First-principles data

Ir3CoSb4Te4 in R3 by HSE03 => calculated direct gap Eg,dir 1.242 eV
Al2InP2As in P3m1 by DFT-PBEsol => calculated direct gap Eg,dir 1.067 eV
In5P3As2 in I-4m2 by DFT-HSE06 => calculated direct gap Eg,dir 0.940 eV [experiment: In5P3As2 (alloy, F-43m): band gap 0.93 eV (film, 4 K, photoluminescence)]
ordered Al0.4In0.2Ga0.4As in Cm, -2.4% biaxial strain in the (010) plane by DD-PBE0 => calculated direct gap Eg,dir 1.327 eV
lithium hexafluorogermanate in P-31m by DFT-PBEsol => calculated direct gap Eg,dir 6.112 eV
HfCuLiBr6 in R3, +0.75% shear strain between [1-100] and [0001] by r²SCAN+D3(BJ) => calculated direct gap Eg,dir 2.263 eV
InAl2NAs2 in Imm2, -2.25% biaxial strain in the (100) plane by DFT-HSE06 => calculated direct gap Eg,dir 1.115 eV, strain energy per atom 12.12 meV/atom, average in-plane normal stress (+ tensile, − compressive) -4.436 GPa
TaNO in C2/m, +2.4% biaxial strain in the (100) plane by DFT-PBEsol => calculated direct gap Eg,dir 2.228 eV [experiment: unstrained TaNO (C2/m): smallest direct gap 2.59 eV (powder, optical)]
ordered Ga0.8Al0.2Sb in Imm2, +6.75% shear strain between [001] and [010] by B3PW91 => calculated direct gap Eg,dir 0.806 eV [experiment: Ga0.8Al0.2Sb (alloy, F-43m): band gap 0.94 eV (300 K, cast ingot, p-type 8.6e17 to 2.8e18 cm-3, optical)]
Al2GaP2As in P3m1, +2.25% biaxial strain in the (0001) plane, other dimensions held by DFT-r2SCAN => calculated direct gap Eg,dir 1.697 eV
ordered Ga0.4Al0.6P0.4Sb0.6 in R3m, at 3 GPa by DFT-HSE06 => calculated direct gap Eg,dir 1.111 eV
zinc-blende ZnS in F-43m, -1% uniaxial strain along [001] by r²SCANh => calculated direct gap Eg,dir 3.363 eV [experiment: unstrained ZnS (β, F-43m): band gap 3.6 eV (0 K)]
rock-salt aluminium nitride, -3% biaxial strain in the (110) plane by DFT-HSE06 => calculated direct gap Eg,dir 7.740 eV [experiment: AlN (F-43m): smallest direct gap 5.93 eV (film, spectroscopic ellipsometry)]
LiY2AuO2Te2 in P-4m2, +0.8% uniaxial strain along [100] by evGW0@r²SCAN => calculated direct gap Eg,dir 2.293 eV
Sc4HgAs4Se in R3m, +3% uniaxial strain along [11-20] by revPBE0+SOC => calculated direct gap Eg,dir 2.790 eV
aluminum(III) oxide in R3m by N12-SX => calculated direct gap Eg,dir 6.590 eV [experiment: Al2O3 (R-3c): band gap 9.0 eV]